{"compound": "B2Al2Sb3As", "space_group": "R3m", "method": "PET-OMAD-S (machine-learned potential)", "volume [Å³ per atom]": 21.9}
{"compound": "CaMg2Cl6", "space_group": "C2/m", "method": "PBE+D3(BJ)", "volume [Å³ per atom]": 23.8}
{"compound": "Au", "space_group": "Fm-3m", "experimental value": "volume = 16.96 Å³/atom (diffraction)", "method": "SevenNet-0 (machine-learned potential)", "volume [Å³ per atom]": 18.1}
{"compound": "Bi3Mg2Ba3", "space_group": "P-4m2", "method": "PET-OMAD-S (machine-learned potential)", "volume [Å³ per atom]": 37.8}
{"compound": "NiCoRu2", "space_group": "P-6m2", "method": "LDA", "volume [Å³ per atom]": 11.6}
{"compound": "tantalum pentoxide", "space_group": "Cmmm", "system": "at 7.5 GPa", "experimental value": "Ta2O5 (Pmmm) at ambient pressure: volume = 12.73 Å³/atom (diffraction)", "method": "PET-MAD-S 1.6 (machine-learned potential)", "volume [Å³ per atom]": 13.3}
{"compound": "Ni6CoMn", "space_group": "C2/m", "system": "+0.5% biaxial strain in the (001) plane", "method": "MACE-MPA-0 (machine-learned potential)", "volume [Å³ per atom]": 11.3}
{"compound": "InBBi2", "space_group": "R3m", "method": "PET-MAD-S 1.6 (machine-learned potential)", "volume [Å³ per atom]": 27.6}